Computed values

HSE06 gives TaMoO4 in I41md a volume of 11.8 Å³/atom. r²SCAN+U predicts that CoPd3Cl8 in R-3m has a volume of 22.9 Å³/atom. r2SCAN predicts that LiPd2GaO6 in C2/m has a volume of 11.4 Å³/atom. r2SCAN gives Cs2BaEuCl6 in Fm-3m a volume of 39.1 Å³/atom. PBE predicts that SrCaO2 in R-3m (nonmagnetic calculation) has a volume of 15.8 Å³/atom. HSE06 predicts that LiNi3Si2O8 in C2/m has a volume of 9.0 Å³/atom. r²SCAN+rVV10 gives KRh3Ge2Sb in I4/mmm (nonmagnetic calculation) a volume of 21.9 Å³/atom. r²SCAN+D4 predicts that AlSbBr6 in C2/m has a volume of 35.2 Å³/atom. PBE predicts that hexagonal KLiSO4 has a volume of 14.8 Å³/atom. When it is measured, the volume is 14.12 Å³/atom (diffraction). PBE predicts that BaTiO2F in P4/mmm has a volume of 13.8 Å³/atom. r²SCAN+rVV10 predicts that Gd2Pt2Cu3Zn5 in R3m has a volume of 15.1 Å³/atom. r²SCAN+U predicts that FeBO3 in Pnma has a volume of 9.3 Å³/atom. As measured, FeBO3 (R-3c) has a volume of 8.95 Å³/atom (diffraction).